{"compound": "HfSi4Ti2V", "space_group": "Pmm2", "method": "TPSS", "DOS within ~0.2 eV of EF [states/eV per atom]": 0.535}
{"compound": "B2 HfCo", "space_group": "Pm-3m", "method": "GGA-PBEsol", "remark": "not the ground state; doubtful", "DOS within ~0.2 eV of EF [states/eV per atom]": 0.963, "near-EF spin polarization [%]": -8.01, "highest spin magnetic moment among all atomic sites [μB]": 0.777, "free-carrier plasma energy averaged over all directions [eV]": 5.526, "ρ × λ (directional average) [10⁻¹⁶ Ω m²]": 7.171}
{"compound": "C2HfW", "space_group": "R-3m", "system": "under biaxial strain of +2.4% in the (11-20) plane", "method": "SCAN", "DOS within ~0.2 eV of EF [states/eV per atom]": 0.268, "Fermi-surface average of vF [10⁵ m/s]": 6.245}
{"compound": "PdAu", "space_group": "Pm-3m", "system": "on the lattice of PdCu", "method": "GGA-PBEsol", "DOS within ~0.2 eV of EF [states/eV per atom]": 0.517}
{"compound": "ReSTe3W", "system": "2D sheet", "method": "r²SCAN", "DOS within ~0.2 eV of EF [states/eV per atom]": 0.325}
{"compound": "ordered Hf0.5Zr0.5TaSi2", "space_group": "Pmm2", "system": "under biaxial strain of +1% in the (001) plane", "method": "r²SCAN", "DOS within ~0.2 eV of EF [states/eV per atom]": 0.391, "ΔE vs. the undeformed cell [meV/atom]": 2.183, "average in-plane stress (tensile positive) [GPa]": 2.034}
{"compound": "Nb", "space_group": "Im-3m", "system": "at 3 GPa", "method": "PW91", "DOS within ~0.2 eV of EF [states/eV per atom]": 1.478, "Fermi-surface average of vF [10⁵ m/s]": 5.742, "free-carrier plasma energy averaged over all directions [eV]": 9.557, "ρ × λ (directional average) [10⁻¹⁶ Ω m²]": 3.782, "lab value": "Nb (Im-3m) at ambient pressure: plasma energy = 7.91 eV (from infrared Drude fit, optical), product of resistivity and mean free path = 3.72 10⁻¹⁶ Ω m² (the material constant of Mayadas et al.)"}
{"compound": "ordered InP0.5Sb0.5", "space_group": "P3m1", "system": "under 4 GPa pressure", "method": "DFT-LDA", "DOS within ~0.2 eV of EF [states/eV per atom]": 0.047}
{"compound": "B2Mn", "space_group": "P6/mmm", "method": "GGA-PBE", "remark": "not the ground state", "DOS within ~0.2 eV of EF [states/eV per atom]": 0.317, "Fermi-surface average of vF [10⁵ m/s]": 4.838, "near-EF spin polarization [%]": 0.21, "highest spin magnetic moment among all atomic sites [μB]": 1.790, "lab value": "ordered moment = 2.6 μB (for Mn, by neutron diffraction)"}
{"compound": "Au3Co3Ru2", "space_group": "P4mm", "system": "under uniaxial strain of +2% in the [100] direction", "method": "GGA-PBEsol", "DOS within ~0.2 eV of EF [states/eV per atom]": 1.175, "near-EF spin polarization [%]": -31.15, "highest spin magnetic moment among all atomic sites [μB]": 1.762, "ΔE vs. the undeformed cell [meV/atom]": 1.815, "tension-positive uniaxial stress [GPa]": 2.318}
{"compound": "Ru5Cu3", "space_group": "Im-3m", "system": "at 2 GPa", "method": "GGA-PBEsol", "DOS within ~0.2 eV of EF [states/eV per atom]": 1.484, "near-EF spin polarization [%]": 48.27, "highest spin magnetic moment among all atomic sites [μB]": 1.150}
{"compound": "Pt3Si4Ti", "space_group": "Pm", "method": "r²SCAN", "DOS within ~0.2 eV of EF [states/eV per atom]": 0.500}
{"compound": "AsAu2Cl", "space_group": "R3m", "system": "in the Au2PCl lattice", "method": "GGA-PBEsol", "DOS within ~0.2 eV of EF [states/eV per atom]": 0.303, "Fermi-surface average of vF [10⁵ m/s]": 5.463}
{"compound": "ordered Sr0.5Ca0.5RuO3", "space_group": "I-42m", "system": "under uniaxial strain of -2% in the [100] direction", "method": "DFT-LDA", "DOS within ~0.2 eV of EF [states/eV per atom]": 0.882, "ΔE vs. the undeformed cell [meV/atom]": 2.223, "tension-positive uniaxial stress [GPa]": -2.714}
{"compound": "HfZrCl6", "space_group": "P312", "system": "at 3 GPa", "method": "PBE+D3(BJ)", "DOS within ~0.2 eV of EF [states/eV per atom]": 0.740}
{"compound": "O4TiW", "space_group": "Cmmm", "system": "under 8 GPa pressure", "method": "optB88-vdW", "DOS within ~0.2 eV of EF [states/eV per atom]": 0.612}
{"compound": "Ca2Cd3Si", "space_group": "R-3m", "method": "r²SCAN", "DOS within ~0.2 eV of EF [states/eV per atom]": 0.430}
{"compound": "GeNiPtSi", "space_group": "Pm", "method": "GGA-PBEsol", "DOS within ~0.2 eV of EF [states/eV per atom]": 0.281}
{"compound": "Co9Mo", "space_group": "P-6m2", "method": "GGA-PBEsol", "DOS within ~0.2 eV of EF [states/eV per atom]": 0.937, "near-EF spin polarization [%]": -42.00, "highest spin magnetic moment among all atomic sites [μB]": 1.658}
{"compound": "MoPtS4", "space_group": "P-6m2", "system": "under uniaxial strain of +0.8% in the [11-20] direction", "method": "PBE+D3(BJ)", "DOS within ~0.2 eV of EF [states/eV per atom]": 0.536, "ΔE vs. the undeformed cell [meV/atom]": 0.306, "tension-positive uniaxial stress [GPa]": 0.861}
{"compound": "Ag3Li3Sn2", "space_group": "Pmm2", "method": "LDA (VWN)", "DOS within ~0.2 eV of EF [states/eV per atom]": 0.252}
{"compound": "PdTe", "space_group": "R-3m", "method": "rev-vdW-DF2", "DOS within ~0.2 eV of EF [states/eV per atom]": 0.533, "Fermi-surface average of vF [10⁵ m/s]": 7.394}
{"compound": "CoGeHfSi", "space_group": "Pm", "method": "GGA-PBEsol", "DOS within ~0.2 eV of EF [states/eV per atom]": 0.515}
{"compound": "SeTa3Te5", "space_group": "Cm", "method": "r²SCAN", "DOS within ~0.2 eV of EF [states/eV per atom]": 0.471}